Simulation summary

EAM (force field) predicts that Co4Ni3Ag (#115) has a volume of 12 Å³ per atom. DFT-PBEsol gives ZnCdP8 (P-1) a volume of 19 Å³ per atom. PET-OMat-S (machine-learned potential) gives Zr2PdNiCu2In2 (P-4m2) a volume of 17 Å³ per atom. HSE06+D3(BJ) predicts that Li2PdBr6 (#148) has a volume of 23 Å³ per atom. SevenNet-l3i5 (machine-learned potential) gives Ni4Co2AuIn3 (#6) (biaxially strained by +1.5% in the (001) plane) a volume of 16 Å³ per atom. SevenNet-0 (machine-learned potential) gives RuIrNi4Al2C (#123) (+3.6% uniaxial deformation along [110]) a volume of 12 Å³ per atom. DFT (LDA) gives AlB4NP4 (R3m) a volume of 11 Å³ per atom. MS-PBEl gives hafnium oxide (HfO2) (#60) (-1.5% uniaxial deformation along [001]) a volume of 12 Å³ per atom. When unstrained HfO2 (P21/c) is measured, the volume is 11.53 Å³/atom (diffraction). DFT (r2SCAN) gives hexalithium uranate (Li6UO6) (#166) (biaxially strained by +3% in the (0001) plane) a volume of 12 Å³ per atom. Experiment gives unstrained Li6UO6 (R-3m) a volume of 11.35 Å³/atom (diffraction). DFT-PBEsol predicts that Rb3RhO4 (I4/mmm) (-1% uniaxial strain along [100]) has a volume of 19 Å³ per atom. hybrid DFT (HSE06) predicts that Ba4Zr3O10 (I4/mmm) has a volume of 16 Å³ per atom. B1WC predicts that ordered Cd0.5Mg0.5Se0.25Te0.75 (#156) has a volume of 32 Å³ per atom. EAM (force field) gives MgAg3 (#59) a volume of 18 Å³ per atom. Experiment gives MgAg3 (Pm-3m) a volume of 17.34 Å³/atom (diffraction). DFT (r2SCAN) predicts that BaCaBiBr (R-3m) has a volume of 40 Å³ per atom. rVV10 predicts that C8Br8O2Te2 (#2) has a volume of 23 Å³ per atom. DFT-PBEsol gives iron arsenide (FeAs) (#194) (remark: not the ground state) a volume of 13 Å³ per atom. Experiment gives FeAs (Pnma) a volume of 13.82 Å³/atom (diffraction). PET-MAD-S 1.6 (machine-learned potential) predicts that Pb2Zr3O8 (C2/m) (+0.5% biaxial strain in the (010) plane) has a volume of 16 Å³ per atom. DFT-PBEsol gives L21 ZrCo2Ga (biaxially strained by -1% in the (001) plane) a volume of 13 Å³ per atom. MACE-MPA-0 (machine-learned potential) predicts that MnFeGe2 (#123) (biaxially strained by -0.75% in the (100) plane) has a volume of 12 Å³ per atom. PET-OMAD-S (machine-learned potential) gives Ti4NiRh (P4/mmm) (-2% biaxial strain in the (001) plane) a volume of 14 Å³ per atom. rev-vdW-DF2 predicts that ordered ZrPtTe1.5Se2.5 (#6) (+0.8% uniaxial deformation along [010]) has a volume of 25 Å³ per atom. HISS predicts that TaPd (#221) has a volume of 16 Å³ per atom. PET-MAD-S 1.6 (machine-learned potential) predicts that ordered Hg0.25Mg0.75S0.75Te0.25 (#160) has a volume of 26 Å³ per atom. DFT (r2SCAN) gives Ni2AgIn4 (#166) a volume of 20 Å³ per atom.